First-principles data

At the DFT (PBEsol) level, VS [P-6m2] shows a cell volume per atom of 13 A^3/atom. As measured, VS (P63/mmc) has a volume of 14.21 Å³/atom (diffraction).

At the DFT (r2SCAN) level, orthorhombic PbSr₃O₄ [Amm2] shows a lowest zone-center optical phonon frequency (negative if imaginary) of -137.3 1/cm, a relative permittivity ε_r (electronic contribution, averaged over directions) of 4.848 and a long-wavelength index of refraction (isotropic average) of 2.202.

At the AK13 level, rhombohedral AlCsSbH [R3m] shows an electron band mass of 0.20 mₑ.

According to hybrid DFT (HSE06), rhombohedral CuLaO₃ (+1.2% uniaxial strain along [11-20]) (remark: doubtful: it relaxed to a cell whose proportions differ from the given one's by over 8%) has a cell volume per atom of 12 A^3/atom. In experiments on unstrained CuLaO3 (R-3c), the volume is 11.54 Å³/atom (diffraction).

At the hybrid DFT (HSE06) level, tetragonal Ni₂PtTi [P4/mmm] (remark: without LO-TO splitting) shows a highest optical phonon frequency at Γ of 241 1/cm.

At the MACE-MPA-0 (machine-learned potential) level, cubic Ni₂Gd [Fd-3m] shows a cell volume per atom of 16 A^3/atom.

According to DFT (PBEsol), tetragonal AlWCo₂ [P4/mmm] has a lowest zone-center optical phonon frequency (negative if imaginary) of 157.3 1/cm.

At the rVV10 level, orthorhombic ErSBr [Pmmn] shows a cell volume per atom of 29 A^3/atom.

According to vdW-DF-C09, tetragonal CdPd₅As [P4/mmm] (remark: doubtful: it includes the strain energy of another functional's geometry) has a ΔE_f of -0.3 eV atom⁻¹.

At the PET-OMAD-S (machine-learned potential) level, CaMg2Sb2 [P-3m1] (at 6 GPa) shows a Voigt–Reuss–Hill shear modulus of 33.19 GPa, a VRH-averaged elastic modulus E of 84.85 GPa, a second-order elastic constant C11 of 110.1 GPa, a second-order elastic constant C12 of 47.30 GPa, a second-order elastic constant C13 of 43.09 GPa and a second-order elastic constant C33 of 90.37 GPa.

According to DFT (r2SCAN), tetragonal Cu₄RuTi₃ [P4/mmm] has a cell volume per atom of 13 A^3/atom.

At the DFT (PBEsol) level, PtSi2 [Pnnm] shows a resistivity ρ at 300 K of 24 μΩ-cm.

According to vdW-DF3-opt2, tetragonal NbCsNa₂O₄ [I-42m] has a lowest zone-center optical phonon frequency (negative if imaginary) of 91.85 1/cm.

According to WC, orthorhombic Pd₂Nb [Immm] has an electronic DOS in a window of about ±0.2 eV centered on the Fermi energy of 0.617 states/eV per atom and an average Fermi velocity of 5.492 10⁵ m/s.

At the PET-OMAD-S (machine-learned potential) level, hexagonal LuNaO₂ [P6₃/mmc] (remark: without LO-TO splitting) shows a highest optical phonon frequency at Γ of 488 1/cm.

According to DFT (PBEsol), rhombohedral In₄CdP₄Se [R3m] has a theoretical minimum direct band gap of 0.416 eV.